First-principles data

PBEsol run on AgNbMoAl [P4mm, No. 99] finished: volume = 16.6 Å³ per atom
PBEsol run on Cs3TlF4 [R3m, No. 160], (0001)-plane biaxial strain: +2%, cell clamped out of plane finished: lowest optical phonon at the zone centre (negative if imaginary) = 36.18 cm⁻¹
PBEsol run on YAlN2 [P2/m, No. 10] finished: formation energy = -1.32 eV per atom
HISS run on ScSnIO6 [P312, No. 149] finished: lowest optical phonon at the zone centre (negative if imaginary) = 31.00 cm⁻¹
PBEsol run on V2W2CN [I-4m2, No. 119], lattice parameters set to Ti2W2CN values finished: phonon-limited resistivity at 300 K = 68.4 μΩ cm
rVV10 run on Sb2SeS3 [Cm, No. 8] finished: volume = 26.7 Å³ per atom
vdW-DF2 run on monoclinic gallium oxide, -2.4% uniaxial strain parallel to [100] finished: theoretical band gap = 1.56 eV; vs measured: unstrained Ga2O3 (monoclinic, C2/m): band gap = 4.9 eV
PBEsol run on BaSrBiF [P4/nmm] (remark: doubtful) finished: mean electronic relative permittivity = 7.798, long-wavelength refractive index (mean over directions) = 2.792
evGW0@r²SCAN run on bismuth selenobromide [P21/m, No. 11], lattice parameters set to BiTeBr values finished: theoretical band gap = 2.35 eV; vs measured: unstrained BiSeBr (Pnma): band gap = 1.5 eV (experimental value quoted from Springer Materials)
r²SCAN+rVV10 run on HgZnSeTe [R3m] finished: volume = 28.5 Å³ per atom
HSE06 run on Ta5Pd2 [I4/mmm, No. 139], (001) plane strained biaxially by +1.6% finished: volume = 17.3 Å³ per atom
SCAN+rVV10 run on CuAlTe2 [P-4m2] finished: formation energy = -0.35 eV per atom
MACE-MPA-0 (machine-learned potential) run on Hf2TiMnAl3 [P6mm], -1% uniaxial strain along [11-20] finished: energy relative to the unstrained cell = 0.813 meV/atom, uniaxial stress, positive in tension = -1.537 GPa
PBEsol run on D019 WCo3 [P63/mmc], -3% biaxial strain in the (0001) plane finished: density of states within about 0.2 eV of the Fermi level = 0.864 states/eV per atom, spin polarisation near the Fermi level = -0.46 %, largest spin moment on one atom = 0.231 μB, energy relative to the unstrained cell = 44.63 meV/atom, mean in-plane stress, positive in tension = -22.48 GPa
PET-OMAD-S+D3(BJ) (machine-learned potential) run on CdMg4S2Te3 [Cm, No. 8] finished: formation energy = -0.90 eV per atom
LDA run on 1T-platinum disulfide, (10-10) plane strained biaxially by +3% (remark: without LO-TO splitting) finished: highest zone-center phonon = 328 cm⁻¹; vs measured: PtS2 (P-3m1): highest zone-centre phonon = 343 cm⁻¹ (film, Raman)
PET-OMat-S (machine-learned potential) run on Ti2ZrNi [P4/mmm] finished: shear modulus (Hill average) = 46.22 GPa, Young's modulus (Hill average) = 122.4 GPa, elastic constant C11 = 174.6 GPa, elastic constant C12 = 91.18 GPa, elastic constant C13 = 93.44 GPa, elastic constant C33 = 143.1 GPa
PBEsol run on LaNiGe2Sn [I4mm, No. 107] (remark: without LO-TO splitting) finished: highest zone-center phonon = 245 cm⁻¹
LDA run on In6PSb5 [C222, No. 21], under 2 GPa pressure finished: volume = 30.9 Å³ per atom
PBEsol run on AgIn2S3I [Cm, No. 8] finished: bulk modulus = 31 GPa
evGW0@PBEsol run on BaScSiF [P4/nmm, No. 129] finished: theoretical smallest direct gap = 1.808 eV
vdW-DF2 run on YPdP [P63/mmc], +3% biaxial strain in the (0001) plane finished: energy relative to the unstrained cell = 22.32 meV/atom, mean in-plane stress, positive in tension = 5.934 GPa
LDA run on CaLa [P-6m2, No. 187] finished: formation energy = 0.07 eV per atom
r²SCAN run on CoAl3 [Cmcm], on the lattice of AgAl3 finished: theoretical band gap = 0.00 eV